Simulation summary

- CuScMg2 in P4mm: rSCAN electronic density of states near the Fermi level (within about 0.4 eV) 0.551 states/eV per atom
- Al2GaBP4 in P3m1, neutral boron monovacancy (V_B), cell size N_atoms = 32: r²SCAN (remark: doubtful: the cell, or its vacuum, may be too small for this result) mean radial displacement of the defect's first coordination shell (positive outward) 0.324 Å, largest atomic shift in the host crystal 0.806 Å
- Ba4AsBr5 (100) in Immm, 4.9 Å thick film: LDA CBM depth below vacuum 1.53 eV
- GaZr3C2 in P63/mmc, neutral zirconium self-interstitial (Zr_i), cell size N_atoms = 36: GGA-PBEsol electronic density of states near the Fermi level (within about 0.4 eV) 0.269 states/eV per atom
- AlMg3Ba2 in R-3m, tin replacing aluminum (Sn_Al), 1 of 4 replaced: GGA-PBEsol ΔE_sub -1.25 eV
- Li8N2Te in I41md, bismuth replacing tellurium (Bi_Te), 1 of 4 replaced: PET-OMat-S+D3(BJ) (machine-learned potential) ΔE_sub 1.59 eV
- AlNa3As2 in Ibam, neutral arsenic monovacancy (V_As), cell size N_atoms = 48: r²SCAN net magnetic moment of the simulation cell (spin only) 1 μ_B, max. atomic spin moment m_s 0.059 μ_B
- Ni3Pt4W2 in C2/m: PET-OMat-S (machine-learned potential) (remark: without LO-TO splitting) highest optical phonon frequency at Γ 222 cm⁻¹
- CuNiCo4 in R3, aluminum replacing cobalt (Al_Co) (next to 6 Co, 3 Cu and 3 Ni), 1 of 16 replaced: r²SCAN a 4.292 Å, unit cell dimension c 12.32 Å, average bond length at the dopant site (12 nearest neighbors) 2.512 Å, ΔV_atom/V_atom 0.937 %
- TaCrMo4C4 in P2/m: MACE-MPA-0 (machine-learned potential) bulk modulus B 270 GPa
- ilmenite-type ZnGeO3 in R-3: r2SCAN+D3(BJ) volume 9.8 Å³/atom
- Li3SbO4 in P2/c: GGA-PBEsol average electron effective mass 0.55 m0
- Ti5Pd in Cmmm: vdW-DF-cx electronic density of states near the Fermi level (within about 0.2 eV) 1.373 states/eV per atom
- Hf5CN4 in C2/m, (100) surface, 9.2 Å film: r2SCAN+SOC (remark: doubtful: it includes the strain energy of another functional's geometry) specific surface energy 2.58 J/m2
- Ni5FeMn4 (101) in P4/mmm, 10.7 Å thick film: r2SCAN+rVV10 (remark: doubtful) spin polarization near E_F -21.28 %
- SnPb4S4Se (010) in Cm, 8.4 Å thick film: r2SCAN+SOC (remark: doubtful: it includes the strain energy of another functional's geometry) specific surface energy 0.19 J/m2
- AlZn4Pd3La2 in P-4m2, neutral lanthanum-on-palladium antisite (La_Pd) (8-fold site), 30-atom simulation cell, with respect to the elemental phases: PET-OMat-S (machine-learned potential) energy of formation 2.03 eV
- Y2ScAs2 in P4/mbm, neutral Y vacancy, 30-atom cell, from the pure elements: GGA-PBEsol energy of formation 2.51 eV
- AgHfSc, thin film exposing the (001) face, ~12 Å thick ({001} of the parent tetragonal lattice), outermost Sc replaced by Y: GGA-PBEsol nearest-neighbor distance averaged over all atoms 2.946 Å, vertical distance between the top and bottom atoms 10.51 Å, nearest-neighbor distance between a substituted site and the rest of the film 3.103 Å
- Cd7Se2Te5 in R3m, zinc replacing cadmium (Zn_Cd) (site 4 of 7), 1 of 21 replaced: HSE calculated widest gap in the density of states around E_F 1.050 eV, calculated HOMO-LUMO energy gap ΔE_HL 1.050 eV; vs lab value: Cd7Se2Te5 (alloy, F-43m): band gap = 1.39 eV (film, 295 K, band-edge)
- ZrSc2O in P63/mmc: HSE (remark: doubtful: it includes the strain energy of another functional's geometry) enthalpy of formation -1.51 eV atom⁻¹
- brookite TiO2 in Pbca, (010) surface, 9.2 Å film: r²SCAN calculated E_gap 2.99 eV; vs lab value: bulk TiO2 (brookite, Pbca): band gap = 3.0 eV
- CuPr2BaO5 in P4/mbm: r²SCAN electronic density of states near the Fermi level (within about 0.4 eV) 0.348 states/eV per atom, spin polarization near E_F 99.83 %, max. atomic spin moment m_s 1.704 μ_B
- ordered Mg0.8Zn0.2Se (11-20) in R3m, 6.2 Å thick film: N12-SX ionization potential 6.36 eV